Calculated properties

formula, symmetry, case, lab value, theory, remark, ω_max(Γ) [cm-1]
In6P5As, Cm, -, -, PET-OMAD-S (machine-learned potential), without LO-TO splitting, 329
SiC, P63/mmc, -2% uniaxial strain along [11-20], "unstrained SiC (3-layer polytype, F-43m): highest zone-centre phonon 795 cm⁻¹ (Raman)", LDA, without LO-TO splitting, 794
TiZr2HfSe8, P-42m, -, -, PBE, without LO-TO splitting, 249
Zn2CuMgO4, P3m1, -, -, SevenNet-l3i5 (machine-learned potential), without LO-TO splitting, 528
BiSbTe3, -, "two-dimensional crystal, biaxially strained in plane by +4.5%", -, PBE, without LO-TO splitting, 147
CdHgSTe, R3m, -, -, PBE, without LO-TO splitting, 240
Ga2AsBi, P-4m2, "(110) biaxial strain, ε = -0.75%", -, SevenNet-0 (machine-learned potential), without LO-TO splitting, 193
Ga3InTe2Se2, P3m1, -, -, PBE+D3(BJ), without LO-TO splitting, 277
Al2Mo3TiC2, P3m1, -, -, MACE-MPA-0 (machine-learned potential), without LO-TO splitting, 579
ZnMgO2, P4/mmm, "uniaxially strained by +3% along [110], zero transverse strain", -, PBEsol, without LO-TO splitting, 492
GaTe, -, two-dimensional crystal, -, LDA, without LO-TO splitting, 292
GeTi3O8, P312, -, -, PBEsol, without LO-TO splitting, 1015